Computed values

Formula & Space group & System & Theory & Remark & Result & measured \\
\hline
Y$_3$InO & No. 221 & - & SCAN & - & density of states within about 0.4 eV of the Fermi level 0.627 states/eV per atom & - \\
BaMgAsH & No. 156 & - & HSE & - & lattice constant a 4.506 Å; lattice constant c 5.086 Å; density 4.410 g/cm³; mean distance to the nearest neighbour 2.283 Å; shortest distance between two atoms 1.931 Å & - \\
Nb3TeCl7 & - & neutral Cl vacancy (site 3 of 3) in a sheet, 33-atom cell & HSE & doubtful & ionization potential 5.6 eV & - \\
2H Cu$_3$Al martensite & - & Ag$_\text{Cu}$ (site 2 of 2), 1/24 substitution & HSE & - & substitution energy 0.5 eV & - \\
ZnIn2SSe3 & P1 & neutral Se-on-S antisite, 35-atom cell & optB88-vdW & - & theoretical widest gap near the Fermi level 1.054 eV; theoretical gap between filled and empty levels 1.054 eV & - \\
Zr$_2$Ti$_3$C$_5$ & No. 166 & V$_\text{C}^{×}$ (site 2 of 3), 40 atoms per supercell & HSE & - & density of states within about 0.4 eV of the Fermi level 0.141 states/eV per atom & - \\
TaW$_4$Mo & No. 11 & V$_\text{W}^{×}$ (next to 3 Mo and 5 W), relative to the pure elements, supercell of 24 atoms & r2SCAN-L & doubtful: it includes the strain energy of another functional's geometry & formation energy 4.3 eV & - \\
K$_3$NbSe$_2$Te$_2$ & No. 42 & - & r²SCAN & - & theoretical widest gap near the Fermi level 1.541 eV; theoretical gap between filled and empty levels 1.541 eV & - \\
K2AuBi & Cmcm & Si substituting for Bi, 1 in 8 & r2SCAN+D3(BJ)-ATM & - & substitution energy 1.4 eV & - \\
SrMg4La5 & P4/mmm & Y substituting for La (8-fold site), 1 in 20 & GGA-PBEsol & - & density of states within about 0.4 eV of the Fermi level 1.154 states/eV per atom & - \\
quartz-type GeO$_2$ & - & Bi$_\text{Ge}$, 1/9 substitution & GGA-PBEsol & - & theoretical widest gap near the Fermi level 1.878 eV; theoretical gap between filled and empty levels 0.067 eV & undoped GeO2 (hexagonal, quartz type, P3121): band gap 6.6 eV \\
Ba$_3$V$_2$O$_8$ & No. 166 & Sr$_\text{Ba}$ (10-fold site), 8.33% Sr substitution & r²SCAN & - & theoretical widest gap near the Fermi level 4.160 eV; theoretical gap between filled and empty levels 4.160 eV & undoped Ba3V2O8 (R-3m): band gap 3.57 eV (powder, UV-vis diffuse reflectance) \\